First-principles data

GaKS₂ (C2, No. 5); r2SCAN; volume 30.7 Å³/atom
Pd₃V (P6₃/mmc, No. 194); r2SCAN; volume 14.5 Å³/atom; vs measured: Pd3V (I4/mmm): volume 14.34 Å³/atom (diffraction)
CaLa2O4 (Cmcm); HSE06; volume 16.6 Å³/atom
C₆H₈Cl₂N₂Pd (P2/c, No. 13), biaxially strained by +1% in the (010) plane; rVV10; volume 11.5 Å³/atom; vs measured: unstrained C6H8Cl2N2Pd (P2/c): volume 11.60 Å³/atom (296 K, diffraction)